Simulation summary

When Sc2GaAlN4 (Cm) is calculated with GGA-PBEsol, the E_form is -1.36 eV per atom. We ran PET-MAD-S 1.6 (machine-learned potential) on BaSrAgP (F-43m) and found that its minimum optical phonon frequency ω_min at the Γ point (imaginary modes negative) is 81.88 1/cm. When OsS2Br12 (C2/m) (at 1.5 GPa) is calculated with r²SCAN, the total magnetic moment per atom is 0.13 Bohr magnetons per atom. When Ir3Zn4 (R-3m, No. 166) is calculated with PET-OMat-S (machine-learned potential), the mean atomic volume is 15.3 A^3/atom. We ran r²SCAN+rVV10 on BaAg2 (Cmmm, No. 65) and found that its density of states within about 0.4 eV of the Fermi energy is 0.421 states/eV per atom. We ran r²SCAN on Hg3SSe2 (P3m1, No. 156) and found that its a-axis length is 4.317 Å, its cell parameter along the c axis is 21.21 Å, its theoretical density is 7.683 g/cm³, its average nearest-neighbour interatomic distance is 2.633 Å, its smallest first-neighbour distance of selenium is 2.664 Å and its largest Se–ligand distance in the first coordination shell is 2.699 Å. When Ba3SiBr2 (Immm) is calculated with PET-MAD-S 1.6 (machine-learned potential), the modulus of rigidity (Hill average) is 11.69 GPa, the modulus of elasticity (Hill average) is 29.94 GPa, the νH is 0.280, the longitudinal wave speed cL in a polycrystal is 3.014 km/s, the vt (polycrystal) is 1.665 km/s and the elastic Debye temperature θD is 162.4 K. When ordered Sr0.5Ca0.5Se2 (P4/nbm, No. 125) (cell parameters taken from SrCaTe4) is calculated with HSE, the calculated minimum direct band gap is 2.177 eV and the median ħω of optical transitions is 5.834 eV. When ordered Hg0.75Zn0.25S0.25Te0.75 (R3m, No. 160) is calculated with GW (G0W0 from r²SCAN), the calculated minimum direct band gap is 0.327 eV. When Cd4AtI7 (Cm) is calculated with LDA (remark: doubtful), the direction-averaged hole mass mh (harmonic mean) is 0.703 m_e. When ZnIn3AsTe4 (P1, No. 1) (ordered, space group P1, 39% unlike pairs) is calculated with HSE, the mean atomic volume is 33.0 A^3/atom. Measurements on RuAl (Pm-3m) find a volume of 13.39 Å³/atom (diffraction). We ran r²SCAN on B2 RuAl and found that its mean atomic volume is 13.3 A^3/atom. We ran optB88-vdW on VSn4S6Se4 (P3m1, No. 156) (remark: doubtful: it includes the strain energy of another functional's geometry) and found that its E_form is -0.51 eV per atom. When Na4CdAs2 (R-3m, No. 166) (under biaxial strain of +1.2% in the (0001) plane) is calculated with SevenNet-0 (machine-learned potential), the strain energy is 0.823 meV atom⁻¹ and the average in-plane stress (σxx + σyy)/2 (tensile > 0) is 0.371 GPa. We ran MS-PBEl on ZrCr6Ge6 (P6/mmm, No. 191) (-1.5% axial strain in the [0001] direction) and found that its calculated energy band gap is 0.00 eV. When Ti2WAl3 (Cmmm, No. 65) is calculated with optB88-vdW (remark: doubtful: it includes the strain energy of another functional's geometry), the E_form is -0.29 eV per atom.